rhombohedral HfCd2GeO6 [R3] was studied in DFT (PBE), where its cell volume per atom equals 11.8 Å³ per atom. L12 NbRu3 [Pm-3m] was studied in MACE-MPA-0 (machine-learned potential), where its cell volume per atom equals 15.1 Å³ per atom. Within MACE-MPA-0 (machine-learned potential), cubic PdCdLi2 [Fm-3m] is found to have a cell volume per atom of 15.4 Å³ per atom. Within PET-OMAD-S+D3(BJ) (machine-learned potential), CuI [P3m1] is found to have a cell volume per atom of 23.5 Å³ per atom. As measured, CuI (F-43m) has a volume of 29.08 Å³/atom (diffraction). Within DFT (PBE), BaPb2Zr2TiO9 [P3m1] is found to have a cell volume per atom of 14.2 Å³ per atom. Within DFT (PBEsol), cubic Cu4Sc3Y [Im-3m] is found to have a cell volume per atom of 17.4 Å³ per atom. Within DFT (PBEsol), monoclinic W3V2 [C2/m] is found to have a cell volume per atom of 14.7 Å³ per atom. Within DFT (PBE), Cd5STe4 [Cm] is found to have a cell volume per atom of 34.1 Å³ per atom. Within PET-OMAD-S (machine-learned potential), monoclinic Ta4As3P [C2] is found to have a cell volume per atom of 16.7 Å³ per atom. Within PET-OMat-S (machine-learned potential), tetragonal NiBe3 [I4/mmm] is found to have a cell volume per atom of 8.4 Å³ per atom. hexagonal Pt10SrBa [P6/mmm] was studied in rSCAN, where its cell volume per atom equals 19.1 Å³ per atom. Within DFT (PBEsol), orthorhombic Re2YSiC [Cmcm] is found to have a cell volume per atom of 15.3 Å³ per atom.